First-principles data

Formula  Space group  Case  Method  Remark  Result  experiment
Y2Co2Zn  P4/mbm  neutral Co vacancy, 30-atom cell  PBEsol  -  mean density of states in a window of roughly ±0.4 eV centred on E$_F$ 0.904 states/eV per atom; spin polarisation of the electronic states near the Fermi level -1.94 %; highest spin magnetic moment among all atomic sites 0.428 μB  -
orthorhombic Ca$_3$Ga$_2$Ge$_2$  Immm  neutral vacant Ge site, 35-atom cell  r²SCAN  -  mean density of states in a window of roughly ±0.4 eV centred on E$_F$ 0.324 states/eV per atom  -
tetragonal Pb$_4$SnSe$_2$Te$_3$ (100)  I4mm  4.4 Å film  HSEsol  -  theoretical band-gap energy 1.73 eV  -
BaMg5Au2  Immm  In substituting for Mg (2-fold site), 1 in 20  HSE06  doubtful: it includes the strain energy of another functional's geometry  ΔE$_{sub}$ -0.20 eV  -
monoclinic In$_5$GaPAs$_5$  Cm  -  SevenNet-0 (machine-learned potential)  -  polycrystalline longitudinal sound velocity 3.745 km/s; transverse acoustic velocity v$_T$ in polycrystalline form 1.957 km/s; θ$_D$^el 214.8 K  -
orthorhombic CoIn$_2$  Fddd  -  r²SCAN  -  V/N 18.0 Å³ per atom  volume 18.46 Å³/atom (diffraction)
rhombohedral CdZnTe$_2$  R3m  neutral vacant Te site (site 5 of 8), 48-atom cell, from the pure elements  HSE06  doubtful: it includes the strain energy of another functional's geometry  energy of formation 2.41 eV  -
V5W2Cr  I4/mmm  Mo substituting for Cr, 1 in 4  PET-OMat-S (machine-learned potential)  -  ΔE$_{sub}$ -0.23 eV  -
Rb4I7Cl  Amm2  -  LDA  -  CBM effective mass 0.59 m_e  -
orthorhombic AgMnSnSe$_4$  Imma  Cu on the Ag site, 1 in 4  PBEsol  -  mean density of states in a window of roughly ±0.4 eV centred on E$_F$ 0.389 states/eV per atom; spin polarisation of the electronic states near the Fermi level -10.48 %; total spin moment m$_s$ of the cell 10.78 μB; highest spin magnetic moment among all atomic sites 2.988 μB  -
hexagonal In$_3$Ga$_4$Ge$_2$  P-62m  -  PBEsol  -  compression modulus 59 GPa  -
BeZn2SSe2  Imm2  -  MACE-MPA-0 (machine-learned potential)  -  compression modulus 66 GPa  -